DFT results

crystal & space group & case & theory & remark & result & measured \\
\hline
FeCo & P-6m2 & (11-20)-oriented surface, 7.5 Å thin film & GGA-PBE & doubtful & spin polarization around the Fermi energy -72.47 % & - \\
paratellurite (TeO2) & - & neutral tellurium vacancy, 24-site supercell, μ_O at the O-rich limit & SevenNet-0+D3(BJ) (machine-learned potential) & - & formation energy 1.44 eV & - \\
CrNaSSe & R3m & (11-20)-oriented surface, 5.5 Å thin film & LDA & - & max. atomic spin moment ms 3.115 μ_B & - \\
Ti2HgSn & Pmmm & (110) surface, 4.8 Å film & LDA & - & computed VBM–CBM gap 0.00 eV & - \\
osbornite (TiN) & - & (0 0 1)-oriented surface, 14.9 Å thin film & GGA-PBE & - & WF 2.88 eV & TiN (Fm-3m): work function 4.6 eV \\
Zn4S3Te & P3m1 & - & GGA-PBEsol & - & single-crystal elastic constant C33 132.7 GPa; single-crystal elastic constant C44 25.07 GPa; ν_VRH 0.305; vL (polycrystal) 4.802 km s⁻¹; isotropic aggregate VS 2.545 km s⁻¹; Debye temperature ΘD from the average sound velocity 305.6 K & - \\
Ni3Mn3AsP2 & P-6 & - & MACE-MPA-0 (machine-learned potential) & - & single-crystal elastic constant C44 76.73 GPa; ν_VRH 0.248 & - \\
Al7MnZr4 & Amm2 & - & LDA & doubtful: it includes the strain energy of another functional's geometry & enthalpy of mixing ΔH_mix from the P63/mmc end members ZrMn2 and ZrAl2 27.31 meV per atom & - \\
AlGa3O6 & R3 & neutral gallium vacancy (site 2 of 3), 40-atom simulation cell & r²SCAN & - & net magnetic moment of the simulation cell (spin only) 3 μ_B; max. atomic spin moment ms 0.565 μ_B & - \\
SnGa2Pt9 & P-3m1 & - & GGA-PBE & - & average DOS within approximately ±0.4 eV of the Fermi level 0.485 states/eV per atom & - \\
MgAg2La & Fm-3m & - & GGA-PBEsol & - & V/N 22.7 Å³ per atom & - \\
CuZrSiAs & P4/nmm & substitutional gallium on the silicon site, doped with 12.5% gallium & GGA-PBEsol & - & average DOS within approximately ±0.4 eV of the Fermi level 0.197 states/eV per atom & - \\
TiO2 & - & film with its surfaces parallel to the (100) planes, about 9 Å thick, with sulfur in place of the outermost oxygen & GGA-PBEsol & - & CBM depth below vacuum 6.13 eV & - \\
Al4As3Sb & P3m1 & neutral As vacancy (site 3 of 3), 32-atom cell & HSE06+D3(BJ) & doubtful & net magnetic moment of the simulation cell (spin only) 0.500 μ_B; max. atomic spin moment ms 0.054 μ_B & - \\
Al12P9Sb2As & Cm & - & HSE06@PBE & - & computed VBM–CBM gap 1.17 eV & - \\
FeB-type HfSi & Pnma & (001) surface, 7.8 Å film & PW91 & doubtful: it includes the strain energy of another functional's geometry & surface formation energy 2.28 J m⁻² & - \\
Cs2GeCl6 & Fm-3m & neutral Cs interstitial, 36-atom cell & HSE & - & net magnetic moment of the simulation cell (spin only) 1 μ_B; max. atomic spin moment ms 0.266 μ_B & - \\
SnSi3 & Pmma & (1 0 0)-oriented surface, d_slab = 4.0 Å, hydrogen termination & r²SCAN & - & computed direct gap Eg,dir 2.125 eV & - \\
γ-In2Se3 & - & neutral copper interstitial, 30-site supercell, μ_Se at the Se-rich limit & SCAN & doubtful: it includes the strain energy of another functional's geometry & formation energy 0.80 eV & - \\
NiCoGeSi & P21 & (0 0 1)-oriented surface, 13.8 Å thin film & GGA-PBE & - & computed VBM–CBM gap 0.00 eV & - \\
PtIrMo6 & Pm-3 & - & r²SCAN & - & average DOS within approximately ±0.4 eV of the Fermi level 1.029 states/eV per atom & - \\
Ta2SrBaO6 & P4/mmm & substitutional nitrogen on the oxygen site (site 1 of 3), doped with 16.7% nitrogen & r²SCAN & doubtful & average DOS within approximately ±0.4 eV of the Fermi level 0.195 states/eV per atom & - \\
LuF3 & P-3m1 & (10-10)-oriented surface, 13.4 Å thin film & GGA-PBEsol & - & CBM depth below vacuum 2.10 eV & - \\
PbFCl & P63/mmc & - & SevenNet-l3i5 (machine-learned potential) & - & V/N 21.9 Å³ per atom & PbFCl (P4/nmm): volume 20.40 Å³/atom (diffraction) \\